DFT results

compound & symmetry & system & method & remark & result & measured \\
\hline
ZrGe2O6 & C222 & - & PBE0@PBE & - & computed band gap 6.8 eV & - \\
Ni2Pd & #15 & - & PET-OMat-S (machine-learned potential) & - & volume 12 Å³/atom & - \\
Cr5Te8 & #12 & biaxially strained by +2% in the (001) plane & PBEsol & - & density of states within about 0.4 eV of the Fermi level 0.417 states/eV per atom; spin polarisation near the Fermi level 18.89 %; largest spin moment on one atom 2.801 μB & - \\
CGeSi4 & #44 & uniaxial strain ∥ [100]: -3% & WC & - & density of states within about 0.2 eV of the Fermi level 0.140 states/eV per atom & - \\
VHf2CN2 & #71 & biaxially strained by -2.4% in the (001) plane & PBE & doubtful & longest distance from N to its first shell of neighbours 2.276 Å; strain normal to the (001) plane 1.892 % & - \\
RuPtCu2Al8 & C222 & - & PET-MAD-S 1.6 (machine-learned potential) & without LO-TO splitting & highest zone-center phonon 353 cm-1 & - \\
Mg3Zn5O8 & P3m1 & +1.5% shear strain between [11-20] and [0001] & PBE & - & electron effective mass 0.23 m_e & - \\
hcp Fe & P63/mmc & -1.5% uniaxial strain along [11-20] & PBE & doubtful & lattice constant a 2.456 Å; lattice constant c 3.896 Å; density 9.200 g/cm³; mean distance to the nearest neighbour 2.404 Å; shortest distance from Fe to its first shell of neighbours 2.404 Å; longest distance from Fe to its first shell of neighbours 2.456 Å & unstrained Fe (α (bcc), Im-3m): density 7.88 g/cm³ (293 K) \\
beta-zinc metaphosphate & - & - & PBEsol & - & volume 13 Å³/atom & volume 13.17 Å³/atom (293 K, diffraction) \\
rhombohedral aluminum carbide & - & biaxially strained by -1.5% in the (0001) plane & LDA & - & volume 11 Å³/atom & unstrained Al4C3 (R-3m): volume 11.42 Å³/atom (diffraction) \\
In5AlN6 & #187 & - & PBE+D3(BJ) & - & density 6.155 g/cm³; mean distance to the nearest neighbour 2.054 Å; lattice constant a 3.557 Å; lattice constant c 16.87 Å; mean distance from the In site to its 3 nearest neighbours 2.054 Å & - \\
Pb4SSe2Te & Pmmm & - & LDA & without LO-TO splitting & highest zone-center phonon 180 cm-1 & - \\
Al6P3As2Sb & #8 & - & PBEsol & doubtful: it relaxed to a cell whose proportions differ from the given one's by over 8% & formation energy -0.4 eV/atom & - \\
NbSi2O6 & #21 & - & PBE & - & bulk modulus 86 GPa & - \\
Al2Co3GeO8 & #44 & uniaxial strain ∥ [100]: -2.25% & r²SCAN & doubtful & volume 10 Å³/atom & - \\
AlBN2 & #156 & - & PW91 & - & mean electronic relative permittivity 4.888 & - \\
Al3Ni3PtCo & #6 & +6.75% shear, axes [001] and [010] & PBEsol & - & density of states within about 0.2 eV of the Fermi level 0.575 states/eV per atom; energy relative to the unstrained cell 16.86 meV/atom; shear stress 6.683 GPa & - \\
Ga4TeSeS2 & P3m1 & - & LDA & - & lowest optical phonon at the zone centre (negative if imaginary) 15.80 cm⁻¹ & - \\
Ge6SSe2Te3 & #12 & - & PET-OMat-S (machine-learned potential) & - & lowest optical phonon at the zone centre (negative if imaginary) -110.3 cm⁻¹ & - \\
ordered Mg0.5Zn0.5O & #8 & Cm site ordering, fraction of unlike pairs = 56% & PBE & - & lattice constant a 11.88 Å; lattice constant b 3.302 Å; lattice constant c 7.747 Å; density 4.116 g/cm³; mean distance to the nearest neighbour 1.990 Å; β of the conventional cell 104.1 ° & - \\
Pt2AgCu3 & Pm & - & PBE & - & density of states within about 0.2 eV of the Fermi level 0.360 states/eV per atom & - \\
SnAl2MgO6 & #155 & - & r²SCAN & - & density 5.110 g/cm³; mean distance to the nearest neighbour 1.907 Å; lattice constant a 5.089 Å; lattice constant c 12.74 Å; mean distance from the Sn site to its 3 nearest neighbours 1.968 Å & - \\
CdZnS2 & P-4m2 & -1% uniaxial strain along [110] & LDA & - & lowest optical phonon at the zone centre (negative if imaginary) 64.62 cm⁻¹; mean electronic relative permittivity 6.368; long-wavelength refractive index (mean over directions) 2.524 & - \\
FeCoNi2 & Pmm2 & - & PBEsol & - & volume 11 Å³/atom & - \\